Simulation summary

formula	space group	case	theory	remark	result	measured
Mo4 Se7 Te1	Pm	ε_biax = +4.5% in the (001) plane	PBE+D3(BJ)	-	calculated Eg^dir 0.737 eV	-
Be1 Br1 I1	Ima2	-	HSE06@PBE	-	calculated Eg^dir 5.554 eV	-
TiReSe4	-	sheet	GGA-PBE	-	density of states N(E) averaged over approximately EF ± 0.2 eV 0.400 states/eV per atom	-
Hf1 S1 Se3 Sn1	P3m1	at a pressure of 4.5 GPa	LDA	-	calculated E_gap 0.0 eV	-
Hf1 N3 Zr2	C2/m	44% unlike-species pairs, C2/m ordering	PET-OMAD-S (machine-learned potential)	-	volume 12 Å^3/atom	-
Hf1 S1 Se1	P2/m	-	LDA	-	volume 22 Å^3/atom	-
As2 Ga3 P1	P3m1	ε_biax = +1.5% in the (0001) plane	GGA-PBE	-	lattice constant a 4.065 Å; unit-cell parameter c 9.751 Å; crystallographic density Dx 4.640 g/cc; average nearest-neighbor distance 2.449 Å; minimum first-shell distance around P 2.390 Å; longest P–neighbour distance in the first coordination sphere 2.459 Å	-
Cl3 In1	-	atomically thin sheet	rSCAN	-	VBM depth below vacuum 8.6 eV	-
Lu1 O3 Y1	P3m1	fixed LaLuO3 cell	GGA-PBEsol	-	static εr 38	-
C2 Nb1 Ta1	P-6m2	62% unlike-species pairs, P-6m2 ordering	GGA-PBE	-	formation enthalpy -0.2 eV per atom	-
Sb2Te3	Immm	at 2 GPa	PBE+D3(BJ)	doubtful	density of states N(E) averaged over approximately EF ± 0.2 eV 0.635 states/eV per atom; enthalpy difference with respect to the R-3m structure 110.2 meV/atom	-
NiAs-type PtSb	P63/mmc	-	LAK	-	density of states N(E) averaged over approximately EF ± 0.2 eV 0.429 states/eV per atom	-
O3 Sn1 Sr1	R-3m	fixed SrTiO3 cell	HSE06	-	calculated E_gap 5.0 eV	unstrained O3 Sn1 Sr1 (Pnma): band gap 3.9 eV (powder, 295 K, UV-Vis-NIR reflectance)
Ca3 F8 Sr1	Pm-3m	+2% uniaxial deformation along [111]	MACE-MPA-0 (machine-learned potential)	-	energy difference ΔE with respect to the unstrained lattice 1.278 meV/atom; σ (uniaxial, tension positive) 1.366 GPa	-
Al2 Ba3 Si2	Immm	-	LDA	-	density of states N(E) averaged over approximately EF ± 0.2 eV 0.483 states/eV per atom	-
CsCl-type RuSi	-	-1.5% uniaxial deformation along [001]	GGA-PBEsol	-	lowest zone-centre optic mode frequency (negative when imaginary) 245.3 1/cm	-